First-principles data

## cubic CuGeMg₂ (F-43m, #216)
r2SCAN results
mean atomic volume: 16.9 Å³ per atom

## rhombohedral BiLi₇O₆ (R3, #146), on the lattice of Li7NbO6
PBEsol results
C33: 182.8 GPa
C44: 70.84 GPa
polycrystalline Poisson's ratio ν (Hill average): 0.288
vL (polycrystal): 6.383 km s⁻¹
polycrystalline shear wave velocity: 3.481 km s⁻¹
Debye temperature from elastic constants: 553.0 K

## Ga5AlSb6 (P3m1), at 1.5 GPa
r²SCAN+rVV10 results
me*: 0.05 m0

## NaVO2 (R-3m)
rSCAN results
remark: not the ground state; doubtful: so small a gap may close between the k-points
calculated band-gap energy: 0.02 eV

## Cs2AuO4 (I4/mmm)
SevenNet-l3i5 (machine-learned potential) results
C44: 10.38 GPa

## monoclinic Al₂AsGa₄P₅ (Cm, #8), -2% biaxial strain in the (001) plane
PET-MAD-S 1.6 (machine-learned potential) results
mean atomic volume: 20.2 Å³ per atom

## monoclinic ordered NbAs₀.₂₅P₀.₇₅ (C2, #5), +1.6% biaxial strain in the (001) plane
r2SCAN results
mean atomic volume: 16.7 Å³ per atom

## monoclinic AlGa₃N₆Sc₂ (Pm, #6)
PBEsol results
remark: doubtful
hole conductivity effective mass (directional harmonic mean): 0.519 m0

## rhombohedral C₅Si₄W (R3m, #160)
PBEsol results
mean atomic volume: 10.8 Å³ per atom

## Mg2GeSiO6 (R3), -1.2% biaxial strain in the (0001) plane
r²SCAN+D3(BJ) results
me*: 0.43 m0

## trigonal CGe₃ (P3m1, #156)
PBE results
C33: 211.2 GPa
C44: 48.95 GPa

## InTaCl8 (P2), -0.75% biaxial strain in the (010) plane
HSE06@PBE results
calculated minimum direct energy gap: 4.202 eV

## rhombohedral FeLaO₃ (R-3c, #167)
PBE results
magnetic moment: 0.62 μB per atom
experimental value: FeLaO3 (orthorhombic perovskite, Pnma): saturation moment per atom 0.0088 μB (single crystal, in a saturating field, weak ferromagnetic moment of canted antiferromagnet)

## trigonal AlCu (P3m1, #156)
optB86b-vdW results
DOS within ~0.2 eV of EF: 0.295 states/eV per atom

## orthorhombic N₆TiV₂W₃ (Imm2, #44), -3% uniaxial strain along [001]
r2SCAN results
DOS within ~0.4 eV of EF: 0.356 states/eV per atom
strain energy: 17.33 meV per atom
applied uniaxial stress (σ > 0 for tension): -19.25 GPa

## rhombohedral Al₂MgO₆Sn (R32, #155), at 12 GPa
r2SCAN results
calculated minimum direct energy gap: 2.455 eV

## rhombohedral CoIr (R-3m, #166), +1.6% uniaxial strain along [11-20]
PET-OMat-S (machine-learned potential) results
remark: not the ground state
strain energy: 3.795 meV per atom
applied uniaxial stress (σ > 0 for tension): 5.745 GPa

## tetragonal Ba₂O₆PbZr (P4/mmm, #123)
PBE results
remark: doubtful
hole conductivity effective mass (directional harmonic mean): 1.196 m0

## zinc-blende GaN, +2.4% uniaxial strain along [001]
PBE results
remark: without LO-TO splitting
highest phonon wavenumber at q = 0 (without LO–TO splitting): 511 cm-1
experimental value: unstrained GaN (F-43m): highest zone-centre phonon 552 cm⁻¹

## monoclinic HfIrO₈Ru₂ (C2/m, #12)
PBE results
unit cell dimension a: 9.274 Å
b: 6.283 Å
cell length c: 4.658 Å
density: 8.576 g/cm^3
average nearest-neighbor distance ⟨dNN⟩: 1.987 Å
∠(a, c) of the conventional cell: 90.48 °

## Ba2HfRuO6 (P4/mmm), +1.6% biaxial strain in the (001) plane
WC results
remark: not the ground state
DOS within ~0.2 eV of EF: 0.373 states/eV per atom
spin polarization near the Fermi level: -18.48 %
largest single-site spin moment (m_max): 1.138 μ_B

## 6H-SiC (P63mc), started as P63mc (form 2)
rSCAN results
remark: doubtful: it includes the strain energy of another functional's geometry
energy per atom referenced to form 1 in space group P63mc: -0.24 meV per atom

## VSeTe, sheet, -1% biaxial strain in its plane
PBE results
electron affinity: 5.04 eV

## hexagonal MgPbSSe (P6₃mc, #186)
rev-vdW-DF2 results
enthalpy of formation: -0.92 eV atom⁻¹